First-principles data

compound	symmetry	case	lab value	theory	remark	result
monoclinic Ge2Sc2Te5	#8	-	-	PET-OMat-S (machine-learned potential)	-	lowest optical phonon at the zone centre (negative if imaginary) -36.72 cm⁻¹
cubic LiCdPtSn	#216	-	-	PET-MAD-S 1.6 (machine-learned potential)	-	formation energy -0.52 eV/atom
tetragonal ordered SrHf0.5Ti0.5O3	#87	-	-	LDA+U	doubtful	hole mass (harmonic mean over directions) 1.769 m_e
NbW	Pm-3m	-	-	r²SCAN	-	density of states within about 0.2 eV of the Fermi level 0.614 states/eV per atom; mean Fermi velocity 7.837 10⁵ m/s; shear modulus (Hill average) 72.06 GPa; Young's modulus (Hill average) 196.8 GPa; elastic constant C11 380.6 GPa; elastic constant C12 174.5 GPa
orthorhombic ErMn6Al6	#71	-	-	GGA-PBE	-	formation energy -0.25 eV/atom
orthorhombic Cs2Pt3S2Se2	#42	-	-	GGA-PBE	-	formation energy -0.72 eV/atom
orthorhombic ordered Ta0.5Nb0.5As0.5P0.5	#25	+0.8% uniaxial strain parallel to [010]	-	r²SCAN	-	density of states within about 0.2 eV of the Fermi level 0.133 states/eV per atom
monoclinic ordered Sn0.5Ge1.5SiN4	#6	-	-	r²SCAN	-	volume 12.3 Å³/atom
trigonal ordered Hg0.5Zn0.5S0.75Se0.25	#156	-	-	PET-OMat-S (machine-learned potential)	-	bulk modulus 54 GPa
monoclinic ordered Sn0.25Ge0.75S	#6	-	-	rev-vdW-DF2	-	hole mass (harmonic mean over directions) 0.447 m_e
TiMo5	P4/mmm	-2% uniaxial strain along [100]	-	GGA-PBEsol	doubtful: the k-mesh, or the interpolation on it, may be too coarse	density of states within about 0.2 eV of the Fermi level 0.540 states/eV per atom
orthorhombic GeO (germanous oxide)	#64	-	GeO (phase not stated): formation enthalpy = -261.9 kJ/mol (298 K)	rev-vdW-DF2	-	formation energy -1.16 eV/atom
trigonal Na3Cl2I	#164	-	-	GGA-PBE	-	lowest optical phonon at the zone centre (negative if imaginary) 57.52 cm⁻¹; mean electronic relative permittivity 2.836
monoclinic SeS (selenium monosulfide)	#5	ordering with C2 symmetry, 100% of pairs unlike	-	PBEsol+D3	-	volume 21.8 Å³/atom
hexagonal AlBN2	#187	-	-	r²SCAN+rVV10	doubtful: it includes the strain energy of another functional's geometry	formation energy -0.60 eV/atom
trigonal BaMg2P2	#164	biaxial ε_∥ = +0.75%, (0001) plane	-	GGA-PBEsol	-	hole mass (harmonic mean over directions) 0.335 m_e; energy relative to the unstrained cell 0.940 meV/atom; mean in-plane stress, positive in tension 0.850 GPa
orthorhombic SrTiO3 (strontium titanium oxide)	#38	-	SrTiO3 (Pm-3m): band gap = 3.2 eV (bulk)	GW (G0W0@LDA)	-	theoretical band gap 3.67 eV
hexagonal SnSe (tin(II) selenide)	#194	-	SnSe (Fm-3m): volume = 27.27 Å³/atom (diffraction)	GGA-PBEsol	-	volume 26.7 Å³/atom
tetragonal V2SiN	#123	-	-	PET-OMat-S (machine-learned potential)	not the ground state; without LO-TO splitting	highest zone-center phonon 541 cm-1
monoclinic Ga2AlAs2Sb	#8	-	-	PBE+D3	-	formation energy -0.32 eV/atom
monoclinic Hf4CN3	#12	initial structure: C2/m, variant 2	-	LDA	doubtful: it includes the strain energy of another functional's geometry	energy relative to the C2/m (form 1) structure -4.23 meV/atom
hexagonal Au3Ag3Sn2	#187	-	-	revTPSS	-	density of states within about 0.2 eV of the Fermi level 0.258 states/eV per atom
trigonal InGa4AlN6	#156	-	-	HSE06@PBE	-	theoretical smallest direct gap 2.024 eV
trigonal VMo7N8	#156	-	-	SevenNet-0 (machine-learned potential)	-	elastic constant C44 128.2 GPa; Poisson's ratio (Hill average) 0.336; longitudinal speed of sound in a polycrystal 7.795 km/s; transverse speed of sound in a polycrystal 3.872 km/s; elastic Debye temperature 598.4 K